DFT results

GGA-PBEsol predicts that a Ni dopant on a Fe site (NiFe) (15-fold site) in barringerite (diiron phosphide) (5.56% Ni) has a unit-cell parameter a of 5.718 Å, a c-axis lattice parameter of 3.400 Å, an average distance from the impurity site to the 15 nearest atoms of 2.659 Å and a relative change in volume per atom of -0.073 %. BLYP gives Pt6Si2Ge [P-6] (remark: doubtful: it includes the strain energy of another functional's geometry) a formation energy from the elements of -0.34 eV/atom. PET-OMat-S (machine-learned potential) predicts that gallium(II) chloride (GaCl2) [Pnna] has an atomic volume of 31.7 Å^3/atom. In experiments on it, the volume is 27.92 Å³/atom (diffraction). RPBE gives rock-salt titanium mononitride(001) surface (8.5 Å film) (remark: doubtful: it includes the strain energy of another functional's geometry) a γ_surf of 1.06 J/m^2. GGA-PBEsol predicts that Mg6Zn2Te7I [Cm] (far pair) has a shortest I–I distance of 6.209 Å. GGA-PBEsol predicts that VNbO4(100) surface [P-421m] (9.4 Å film) has a computed energy band gap of 0.00 eV. GGA-PBE gives CoNiCuPd [Pmm2] a computed energy band gap of 0.00 eV. GGA-PBE predicts that the (11-20) surface of CrN [P-6m2] (6.6 Å film) (remark: doubtful) has a computed energy band gap of 0.00 eV. MS2 predicts that CsNaH2O2 [Pm] has a computed maximum bandgap in the neighbourhood of the Fermi energy of 2.773 eV and a computed energy of the lowest unoccupied state relative to the highest occupied state of 2.773 eV. r²SCAN predicts that a neutral C-site vacancy (VC) in calcite-type manganese(II) carbonate (40-atom cell) has a net μ_spin per cell of 2 μ_B and a maximum spin magnetic moment on a single atom of 4.268 μ_B. PW91 predicts that CoAuCuIn(110) surface [F-43m] (4.3 Å film) has a workfunction of 4.46 eV. GGA-PBE gives Ba2TiNbO6 [P4/mmm] a unit-cell parameter a of 4.080 Å and a c-axis lattice parameter of 8.162 Å. GGA-PBEsol predicts that Mg2ZnO3 [C2/m] has a computed direct band gap of 3.389 eV. GGA-PBEsol gives delafossite PdCoO2(11-20) surface [R-3m] (8.4 Å film) an electronic density of states near the Fermi level (within about 0.2 eV) of 0.504 states/eV per atom. rVV10 predicts that neutral interstitial In (In_i) in In2ScGaO6 [R3] (40-atom cell, from the pure elements) (remark: doubtful: it includes the strain energy of another functional's geometry) has an energy of formation of 7.25 eV. GGA-PBEsol gives a Mg dopant on a Fe site (MgFe) in FePb2TaO6 [Fm-3m] (1 in 4) a unit-cell parameter a of 7.844 Å, an average distance from the impurity site to the 6 nearest atoms of 1.985 Å and a relative change in volume per atom of -4.949 %. vdW-DF2 gives the (10-10) surface of TiFeS2 [P-3m1] (5.8 Å film) (remark: doubtful) a computed energy band gap of 0.00 eV. GGA-PBEsol gives the (11-20) surface of Ti2Sn [P63/mmc] (7.0 Å film) an average nearest-neighbor distance of 2.757 Å, a distance between the top and bottom atomic planes of the slab of 5.359 Å and a shortest interatomic distance d_min of 2.706 Å. GGA-PBEsol gives VNbSe4 [P21/c] a shortest interatomic distance d_min of 2.473 Å. HSE06@PBE predicts that the (110) surface of GeSiO4 [C2221] (15.2 Å film) has a computed energy band gap of 5.80 eV. GGA-PBEsol predicts that aluminium tantalate (AlTaO4) [Cmmm] has a unit-cell parameter a of 6.390 Å, a b-axis length of 6.517 Å, a c-axis lattice parameter of 2.984 Å, a crystal density of 7.269 g cm⁻³, an average nearest-neighbor distance of 1.942 Å and an average bond length from Al to its 6 closest atoms of 1.935 Å. Experimentally, AlTaO4 (alumotantite, Pbcn) has a density of 7.47 g/cm³. HSEsol predicts that the (11-20) surface of InVC2 [R3m] (8.5 Å film) has a computed direct band gap of 0.959 eV. GGA-PBE gives a 2D slab of Hf6Ta2TeSSe14 an average nearest-neighbor distance of 2.630 Å, an out-of-plane distance between the outermost atoms of 3.571 Å, a unit-cell parameter a of 12.81 Å, a b-axis length of 14.79 Å, an average bond length from S to its 3 closest atoms of 2.543 Å and an average bond length from Te to its 3 closest atoms of 2.894 Å. MACE-MPA-0 (machine-learned potential) predicts that Fe8CN [Fm-3m] has a formation energy from the elements of 0.02 eV/atom. RPBE predicts that the neutral H interstitial (H_i) in K4NaCl5 [I4/m] (30-atom cell, from the pure elements) (remark: doubtful: it includes the strain energy of another functional's geometry) has an energy of formation of 2.61 eV. GGA-PBE predicts that a neutral Ga vacancy (4-fold site) in ScGa3C3 [P63/mmc] (56-atom cell) has an average outward relaxation of the first-neighbor shell around the defect of 0.083 Å and a largest displacement magnitude among host-lattice atoms of 0.296 Å. AM05 predicts that Si4Ge3Sn [P3m1] has an electronic density of states near the Fermi level (within about 0.4 eV) of 0.082 states/eV per atom. r²SCAN gives neutral interstitial N (N_i) in Sc3AlN4 [I4/mmm] (32-atom cell, from the pure elements) (remark: doubtful: a missing or small moment may come from starting with too little spin, or none) an energy of formation of 2.91 eV. RPBE gives Mg2AuCd [Fm-3m] a computed energy band gap of 0.00 eV. PBE+D3(BJ) predicts that a neutral Ta-on-Mo antisite in TaMoS2Se2 [P3m1] (24-atom cell) has an average outward relaxation of the first-neighbor shell around the defect of 0.026 Å and a largest displacement magnitude among host-lattice atoms of 0.034 Å. optB88-vdW gives InAlO3(11-20) surface [R3c] (5.2 Å film) a conduction band minimum below the vacuum level of 5.01 eV. GGA-PBEsol predicts that a Zr dopant on a Hf site (Zr_Hf) in Hf2TiVN4 [Cmmm] (25% Zr) (remark: doubtful) has a relative change in volume per atom of 0.624 %.